First-principles data

formula, space group, case, functional, remark, result, observed
Al2ZnO4, Cmcm, -, HSE06, -, computed smallest direct gap 5.750 eV, -
PbO2, P42/mnm, on the lattice of SnO2, HSE06, -, computed smallest direct gap 1.664 eV, -
LaZnPO, R-3m, -1.5% uniaxial strain along [11-20], HSE06, -, "computed smallest direct gap 1.980 eV; energy relative to the unstrained cell 1.977 meV/atom; uniaxial stress, positive in tension -2.292 GPa", unstrained LaZnPO (P4/nmm): band gap = 1.5 eV (approximate)
V2CaO6, C2/m, "+1% uniaxial strain along [001], other dimensions held", TPSSh, -, computed smallest direct gap 3.918 eV, -
K2NiF4-type Ca2SiO4, -, +2% biaxial strain in the (100) plane, SOGGA, -, computed smallest direct gap 4.937 eV, -
Al4InP3As2, I-4m2, -, HSE06, -, computed smallest direct gap 1.896 eV; shear modulus (Hill average) 44.03 GPa; Young's modulus (Hill average) 111.7 GPa; elastic constant C11 148.8 GPa; elastic constant C12 33.60 GPa; elastic constant C13 60.24 GPa, -
Au2AgTeSe3I, Cm, +3% uniaxial strain along [001], vdW-DF3-opt2, doubtful: it relaxed to a cell whose proportions differ from the given one's by over 8%, computed smallest direct gap 0.685 eV, -
CaGe2O5, P-1, +2% biaxial strain in the (100) plane, AM05, -, computed smallest direct gap 2.510 eV, -
3R-In2ZnS4, -, +0.5% biaxial strain in the (0001) plane, optB88-vdW+U, -, computed smallest direct gap 0.318 eV, "unstrained In2ZnS4 (R3m): band gap = 2.99 eV (single crystal, 91 K, optical absorption)"
CaBa2Se3, P-3m1, -, HSE06, -, computed smallest direct gap 3.249 eV; hole mass (harmonic mean over directions) 0.505 m_e, -
LiRbTeBr6, P312, on the lattice of RbLiTeCl6, HISS, -, computed smallest direct gap 3.504 eV, -
RbHS, Cmcm, at 3 GPa, HSE06, -, computed smallest direct gap 4.414 eV, -
InNaCs2H6, Fm-3m, at 4.5 GPa, r²SCAN+D3(BJ)-ATM, -, computed smallest direct gap 2.544 eV, -
PtNa2Se2, Cmc21, -, HSE06, -, computed smallest direct gap 2.432 eV, -
SiS2, Pnnm, -, HSE06, -, computed smallest direct gap 2.000 eV, -
HfNa2TeO6, R-3, -, HSE06, -, computed smallest direct gap 5.074 eV, -
Na3HCl2, P-3m1, -, GAM, -, computed smallest direct gap 4.476 eV, -
Ga4In3P6As, R3m, +3% biaxial strain in the (0001) plane, DSH, -, computed smallest direct gap 1.242 eV, -
CdAlSbSe, R3m, -3% biaxial strain in the (0001) plane, GW (G0W0 from HSE06), -, computed smallest direct gap 1.477 eV, -
TaLi3O4, C2/m, -3% biaxial strain in the (001) plane, r²SCAN, -, computed smallest direct gap 2.808 eV, "unstrained TaLi3O4 (alloy, Fm-3m): smallest direct gap = 4.95 eV (diffuse reflectance)"
BeHgSn2As4, I-42m, -, HSE06, -, computed smallest direct gap 0.443 eV; hole mass (harmonic mean over directions) 0.094 m_e, -
V2YLaO8, I-4m2, at 6 GPa, r²SCAN, -, computed smallest direct gap 3.441 eV, -
SnPb2S2Te, P-3m1, at 4 GPa, CAM-B3LYP, -, computed smallest direct gap 2.530 eV, -
InYO3, Pnma, "+1.6% biaxial strain in the (010) plane, other dimensions held", HSE06, -, computed smallest direct gap 4.038 eV, -
Pb2Hg2Se3Te, R3m, -, PBEsol, -, computed smallest direct gap 0.519 eV, -
In3NaP2Te2, P-4m2, on the lattice of AgIn3P2Te2, HSE06, -, computed smallest direct gap 1.564 eV, -
Al5P2As3, Imm2, -, r²SCAN0, -, computed smallest direct gap 3.113 eV, -
α-NaFeO2-type SrHfN2, R-3m, +2% biaxial strain in the (0001) plane, PBEsol, -, computed smallest direct gap 0.816 eV, -
Al3BN4, P-43m, +0.5% biaxial strain in the (110) plane, DD-RSH-CAM, -, computed smallest direct gap 5.494 eV, -
zinc-blende SiGe, F-43m, +3.6% uniaxial strain along [001], DD-RSH-CAM, -, computed smallest direct gap 2.042 eV, -
Si4C3Ge, I-42m, +1.6% uniaxial strain along [001], TASK, -, computed smallest direct gap 0.609 eV, -
Ca5B3O9F, Cm, -, WC, -, computed smallest direct gap 4.247 eV, -